Relaxed structures from a DFT study of 2H-MoS2 (P63/mmc) with F on 2.08% of the S sites (7.7×10²⁰ cm⁻³); bulk layered crystal, periodic array of neutral dopants, at the undoped r2SCAN+rVV10 lattice

They can include metastable forms, forms that only their symmetry keeps from distorting, and reference structures, such as a clean host or a free molecule. Many lattices were held, and may come from another functional.

A doped cell (1 F, 24 Mo and 47 S atoms, net moment 0.9 μB), relaxed in r2SCAN+rVV10 on the undoped crystal's lattice:
72
Lattice="0 10.9923 0 -9.5196 5.4962 0 0 0 12.4361" pbc="T T T"
S -1.587 0.916 1.553
S -6.346 3.664 1.557
S -3.173 3.664 1.556
S 0 3.665 1.553
S -7.932 6.412 1.553
S -4.759 6.412 1.557
S -1.586 6.413 1.557
S -6.347 9.16 1.556
S -3.174 9.16 1.557
S 0 9.16 1.556
S -7.933 11.909 1.557
S -4.76 11.908 1.557
Mo -3.172 1.832 3.114
Mo 0 1.832 3.11
Mo -7.933 4.582 3.114
Mo -4.759 4.58 3.115
Mo -1.585 4.579 3.114
Mo -6.348 7.328 3.114
Mo -3.173 7.328 3.115
Mo 0 7.329 3.115
Mo -7.934 10.075 3.114
Mo -4.761 10.076 3.115
Mo -1.586 10.078 3.114
Mo -6.346 12.824 3.115
S -1.583 0.918 4.672
S -6.347 3.665 4.672
S -3.171 3.663 4.672
S 0 3.659 4.672
S -7.937 6.415 4.672
S -4.761 6.412 4.672
S -1.586 6.411 4.672
S -6.349 9.159 4.672
S -3.173 9.161 4.672
S 0 9.163 4.672
S -7.934 11.907 4.672
S -4.759 11.908 4.672
S -3.134 1.827 7.768
S -1.563 4.549 7.768
S -7.948 4.616 7.768
S -4.742 4.57 7.762
S -6.385 7.323 7.768
S -3.173 7.328 7.754
S 0 7.349 7.762
S -7.957 10.045 7.768
S -4.778 10.066 7.762
S -1.571 10.112 7.768
S -6.346 12.824 7.754
F 0 1.832 8.02
Mo -6.343 3.667 9.313
Mo -3.152 3.652 9.327
Mo -4.76 6.408 9.313
Mo -1.583 6.414 9.313
Mo -6.367 9.148 9.327
Mo -3.177 9.163 9.313
Mo 0 9.185 9.327
Mo -7.937 11.91 9.313
Mo -4.76 11.904 9.313
Mo -1.582 0.919 9.352
Mo 0 3.659 9.352
Mo -7.937 6.415 9.352
S 0 1.832 10.893
S -7.915 4.592 10.887
S -4.752 4.575 10.87
S -1.568 4.59 10.887
S -6.348 7.307 10.887
S -3.173 7.328 10.87
S 0 7.338 10.87
S -7.952 10.086 10.887
S -4.768 10.071 10.87
S -1.604 10.088 10.887
S -6.346 12.824 10.87
S -3.172 12.803 10.887

A doped cell (1 F, 24 Mo and 47 S atoms, net moment 1 μB), relaxed in r2SCAN+rVV10 on the undoped crystal's lattice:
72
Lattice="0 10.9923 0 -9.5196 5.4962 0 0 0 12.4361" pbc="T T T"
S -3.177 3.662 1.558
S -0.004 3.664 1.557
S -7.936 6.41 1.555
S -4.762 6.41 1.559
S -1.59 6.411 1.559
S -6.351 9.159 1.559
S -3.177 9.158 1.559
S -0.005 9.159 1.559
S -7.937 11.906 1.559
S -4.764 11.906 1.559
S -1.591 11.906 1.556
S -6.349 14.654 1.559
Mo -0.004 1.83 3.112
Mo -4.763 4.578 3.117
Mo -1.59 4.578 3.116
Mo -6.351 7.326 3.116
Mo -3.177 7.326 3.117
Mo -0.004 7.327 3.117
Mo -7.938 10.074 3.117
Mo -4.764 10.074 3.117
Mo -1.591 10.076 3.117
Mo -6.35 12.822 3.117
Mo -3.176 12.822 3.116
Mo -7.937 15.572 3.115
S -1.587 0.917 4.674
S -3.176 3.662 4.674
S -0.004 3.658 4.674
S -7.941 6.412 4.674
S -4.765 6.411 4.675
S -1.59 6.41 4.674
S -6.351 9.157 4.675
S -3.177 9.159 4.675
S -0.003 9.16 4.674
S -7.937 11.906 4.675
S -4.763 11.907 4.674
S -6.351 14.655 4.674
S -3.16 1.834 7.76
S -7.931 4.629 7.796
S -4.75 4.578 7.782
S -1.579 4.573 7.76
S -6.385 7.307 7.796
S -3.172 7.332 7.757
S -7.945 10.04 7.757
S -4.768 10.067 7.757
S -1.558 10.109 7.758
S -9.513 12.841 7.758
S -6.345 12.827 7.757
F -0.23 1.968 7.984
Mo -1.576 0.939 9.314
Mo -0.012 3.649 9.313
Mo -3.153 3.656 9.329
Mo -4.74 6.419 9.335
Mo -1.577 6.416 9.308
Mo -6.355 9.15 9.324
Mo -3.161 9.169 9.305
Mo -7.932 11.899 9.305
Mo -4.755 11.904 9.308
Mo -6.339 14.642 9.336
Mo -9.511 14.674 9.325
Mo -7.859 6.372 9.447
S -4.74 4.573 10.885
S -1.556 4.584 10.876
S -9.5 7.32 10.87
S -6.288 7.341 10.934
S -3.145 7.341 10.875
S -7.959 10.071 10.866
S -4.754 10.075 10.866
S -1.592 10.106 10.866
S -9.512 12.824 10.867
S -6.341 12.799 10.875
S -3.158 12.801 10.876
S -7.911 15.521 10.934
